DFT results

VSi2O6 (C2/c) was studied in r²SCAN+U (remark: the magnetic order is undecided), where its net magnetic moment equals 0.11 μB per atom.
TlPaO3 (Pm-3m) was studied in DFT-PBEsol, where its net magnetic moment equals 0.00 μB per atom.
Sc2SiS (R-3m) was studied in r²SCAN+rVV10, where its net magnetic moment equals 0.00 μB per atom.
the lithium nitride LiN₂ (P6₃/mmc) was studied in r²SCAN+rVV10, where its net magnetic moment equals 0.00 μB per atom.
ordered NiGe₀.₂₅Si₀.₇₅ (P2₁/m) was studied in DFT-r2SCAN, where its net magnetic moment equals 0.00 μB per atom.
KPbIO₆ (P312) was studied in DFT-HSE06, where its net magnetic moment equals 0.00 μB per atom.
the lanthanum lead silicide La₂PbSi₂ (Cmmm) was studied in r²SCAN+rVV10, where its net magnetic moment equals 0.00 μB per atom.
Within DFT-r2SCAN, Tm2RuZn3 (R-3m) (remark: 4f moments left out) is found to have a net magnetic moment of 0.00 μB per atom.
Tl2CeSe3 (P21/m) was studied in r²SCAN+rVV10, where its net magnetic moment equals 0.00 μB per atom.
intermetallic BaRu₄Sn₆ (I4̄2m) was studied in r²SCAN+rVV10, where its net magnetic moment equals 0.00 μB per atom.
intermetallic Au₂HgGa₂ (P6₃/mmc) was studied in DFT-r2SCAN, where its net magnetic moment equals 0.00 μB per atom.
Cs₄P₂Se₉ (C2/c) was studied in DFT-r2SCAN, where its net magnetic moment equals 0.00 μB per atom.
ScAlCO (R3̄m) was studied in DFT-HSE06, where its net magnetic moment equals 0.00 μB per atom.
the lanthanum chromium selenide LaCrSe₃ (Pnma) was studied in DFT-r2SCAN, where its net magnetic moment equals 0.00 μB per atom.
Within DFT-r2SCAN, the titanium aluminum nitride Ti₃AlN (Cmcm) is found to have a net magnetic moment of 0.00 μB per atom.
Within DFT-r2SCAN, Nb₂Ru₅SiB₂ (P4/mbm) is found to have a net magnetic moment of 0.00 μB per atom.
Ca3InSbO7 (I4mm) was studied in DFT-HSE06, where its net magnetic moment equals 0.00 μB per atom.
Heusler Ni₂MnSb was studied in DFT-PBEsol (remark: the magnetic order is undecided), where its net magnetic moment equals 0.97 μB per atom. In the lab, it shows a saturation moment per atom of 0.8175 μB (low-temperature magnetization).
the praseodymium bismuth telluride Pr₃BiTe₂ (Cmmm) was studied in r²SCAN+rVV10 (remark: 4f moments left out), where its net magnetic moment equals 0.00 μB per atom.
Within r²SCAN+rVV10, intermetallic Sr₂Ni (C2/m) (remark: the magnetic order is undecided) is found to have a net magnetic moment of 0.00 μB per atom.
Within rev-vdW-DF2, the barium copper silicide BaCuSi (P2₁3) is found to have a net magnetic moment of 0.00 μB per atom.
Within DFT-HSE06, the calcium niobium oxide CaNb₃O₆ (Immm) (remark: the magnetic order is undecided) is found to have a net magnetic moment of 0.00 μB per atom.
Li₂ZnGeO₄ (Pc) was studied in DFT-r2SCAN, where its net magnetic moment equals 0.00 μB per atom.
AgAlO2 (P63/mmc) was studied in r²SCAN+U, where its net magnetic moment equals 0.00 μB per atom.